ordered Mg0.8Cd0.2Te (space group I-4m2)
functional: TM
volume: 33 Å³ per atom

ordered Mg0.25Cd0.75O (space group P-43m)
functional: AM05
volume: 15 Å³ per atom

stannite Ag2ZnSnS4
functional: DFT-r2SCAN
volume: 23 Å³ per atom

Zr2SSeTe2 (space group Imm2)
functional: DFT-HSE06
volume: 29 Å³ per atom

BaSrGa2Sn2 (space group P4mm)
functional: DFT (LDA)
volume: 29 Å³ per atom

MgMoIr2 (space group P4/mmm)
functional: DFT-PBEsol
volume: 15 Å³ per atom

Zn7Se2S4Te (space group Cm)
functional: DFT-r2SCAN
volume: 22 Å³ per atom

AuAgIn2 (space group Pm)
functional: DFT-r2SCAN
volume: 21 Å³ per atom

A15 Nb3Bi
functional: PET-OMAD-S (machine-learned potential)
volume: 19 Å³ per atom

ZnTe (space group F-43m), -0.5% biaxial strain in the (001) plane
functional: DFT (LDA)
volume: 27 Å³ per atom
experimental value: unstrained ZnTe (F-43m): volume = 28.22 Å³/atom (diffraction)

NaGaAs (space group C2/m), at 6 GPa
functional: DFT-HSE06
volume: 21 Å³ per atom

geikielite (MgTiO3) (space group R-3)
functional: DFT-PBEsol
volume: 10 Å³ per atom
experimental value: volume = 10.26 Å³/atom (diffraction)

Ca2Zr3O8 (space group C2/m)
functional: rigid-ion Morse (force field)
volume: 15 Å³ per atom

BaSrZn2SiGe (space group P3m1)
functional: DFT (LDA)
volume: 24 Å³ per atom

In2Ga2P3Bi (space group Cmm2)
functional: MS1
volume: 26 Å³ per atom

SnS2 (space group Pbcn)
functional: DFT-PBEsol
volume: 22 Å³ per atom